Cd6HgTe7 (space group P1), neutral cadmium vacancy (V_Cd) (site 1 of 6), 28-site supercell, all Δμ = 0 relative to the elemental phases
functional: DFT (LDA)
defect formation energy: 2.21 eV

Fr3IrF6 (space group Fm-3m), neutral interstitial iridium (Ir_i), supercell of 30 atoms
functional: hybrid DFT (HSE06)
calculated E_LUMO − E_HOMO: 1.839 eV
net spin magnetic moment per cell: 1 μ_B

CoAgCu (space group C2/m)
functional: EAM (force field)
min. optical phonon freq. at Γ (imag. as negative): 85.90 cm-1

NaMgSb (space group P4/nmm), (001) surface, 7.6 Å film
functional: DFT (LDA)
EA: 2.20 eV

MnRuNiAl (space group F-43m), neutral nickel vacancy (V_Ni), 32-site supercell, all Δμ = 0 relative to the elemental phases
functional: r2SCAN+rVV10
defect formation energy: 2.48 eV

Ba4Au3 (space group R-3m), (0001) facet, thickness t = 9.1 Å
functional: DFT (r2SCAN)
calculated band-gap energy: 0.00 eV

K2PbSn2Se4 (space group C2/m), (010) facet, thickness t = 4.2 Å
functional: HISS+SOC
EA: 3.47 eV

BaZrN2 (space group P4/nmm), (100) facet, thickness t = 10.3 Å
functional: HSE12s
calculated smallest direct gap: 1.975 eV
expt.: bulk BaZrN2 (P4/nmm): smallest direct gap 1.99 eV (298 K, diffuse reflectance)

BaAg2SnSe2STe (space group P1)
functional: DFT (PBEsol)
average volume per atom: 27.8 Å³/atom

Ti2Co (space group I4/mmm), (101) facet, thickness t = 11.3 Å
functional: BEEF-vdW
remark: doubtful: it includes the strain energy of another functional's geometry
surface energy γ: 2.33 J m-2

Rh4GaAl3 (space group P4/mmm)
functional: DFT (PBEsol)
average volume per atom: 13.2 Å³/atom

Ni (space group Fm-3m), Cr substituting for Ni, 1 in 27
functional: optB88-vdW
remark: doubtful
net spin magnetic moment per cell: 14.49 μ_B

LaRu2P2 (space group I4/mmm), (101) surface, 7.5 Å film
functional: DFT (r2SCAN)
DOS near E_F (about ±0.2 eV): 0.743 states/eV per atom

lanthanum orthoniobate (space group Cmc21)
functional: MACE-MPA-0 (machine-learned potential)
average volume per atom: 14.2 Å³/atom
expt.: LaNbO4 (C2/c): volume 13.85 Å³/atom (diffraction)

Mg5NiO6 (space group C2/m)
functional: WC
largest single-site spin moment (m_max): 1.522 μ_B

Pt2AuCu5 (space group I4/mmm), Pd substituting for Cu (next to 8 Cu and 4 Pt), 1 in 20
functional: vdW-DF2
DOS near E_F (about ±0.4 eV): 0.404 states/eV per atom

Hf2Pd2Au, film, in (001) orientation,, thickness: approx. 10 Å, indexing: ordered cell, substitution: Ni for outermost Au
functional: DFT (PBEsol)
mean NN distance: 2.646 angstrom
vertical distance between the top and bottom atoms: 7.159 angstrom
substituent–host NN distance in the slab: 2.588 angstrom

Sr4O3F2 (space group C2/m)
functional: SevenNet-l3i5+D3(BJ) (machine-learned potential)
VRH shear modulus G: 30.91 GPa
E_Hill: 79.87 GPa
Hill-averaged Poisson ratio: 0.292
speed of sound (longitudinal, polycrystalline): 4.983 km s⁻¹
v_t (polycrystal): 2.700 km s⁻¹
elastic Debye temperature θ_D: 336.2 K

MgRh2Si (space group Fm-3m), (110) facet, thickness t = 4.2 Å
functional: DFT (r2SCAN)
surface energy γ: 1.47 J m-2

YNb2Ru3 (space group P4/mmm), (110) facet, thickness t = 8.9 Å
functional: DFT (PBEsol)
DOS near E_F (about ±0.2 eV): 0.730 states/eV per atom

FeCo2Pt, film, in (100) orientation,, thickness ≈ 7 Å, Cu substituted for the outermost Fe
functional: HISS
DOS near E_F (about ±0.2 eV): 0.205 states/eV per atom
DOS spin polarization near E_F: -16.16 %
largest single-site spin moment (m_max): 3.381 μ_B

ordered Rb0.5K0.5N3 (space group I422)
functional: v2-sregTM
remark: doubtful
harmonic mean of the directional hole effective masses: 1.804 m_e

CaCuBN (space group P4/nmm)
functional: DFT (r2SCAN)
length of lattice vector a: 3.514 angstrom
c lattice constant: 7.911 angstrom

W4Mo3 (space group C2/m), (001) facet, thickness t = 5.2 Å
functional: BEEF-vdW
work function: 4.22 eV

VCoAs (space group Pnma)
functional: DFT (LDA)
DOS near E_F (about ±0.4 eV): 1.024 states/eV per atom
DOS spin polarization near E_F: 10.26 %
largest single-site spin moment (m_max): 0.336 μ_B

K2AgCoH6 (space group P-3m1), neutral silver-on-potassium antisite (Ag_K), 30-site supercell, all Δμ = 0 relative to the elemental phases
functional: MACE-MPA-0 (machine-learned potential)
defect formation energy: 1.75 eV

Pb3CdTeSe3 (space group P4mm)
functional: DFT (PBEsol)
average volume per atom: 28.4 Å³/atom

BaCaGa (space group P4/nmm), neutral Ca interstitial, 24-atom cell
functional: DFT (PBEsol)
DOS near E_F (about ±0.4 eV): 1.005 states/eV per atom

barium silicide (space group P6/mmm)
functional: WC
DOS near E_F (about ±0.4 eV): 0.533 states/eV per atom

Ga3SiCP2N (space group Pm)
functional: DFT (PBEsol)
average volume per atom: 14.9 Å³/atom

Al3Ga2N3As2 (space group C2)
functional: PET-OMat-S+D3(BJ) (machine-learned potential)
speed of sound (longitudinal, polycrystalline): 6.806 km s⁻¹
v_t (polycrystal): 3.938 km s⁻¹
elastic Debye temperature θ_D: 530.6 K

ScPd9Ag2 (space group P4/mmm), neutral scandium-on-palladium antisite (Sc_Pd) (site 3 of 4), supercell of 24 atoms
functional: DFT (PBEsol)
DOS near E_F (about ±0.4 eV): 0.704 states/eV per atom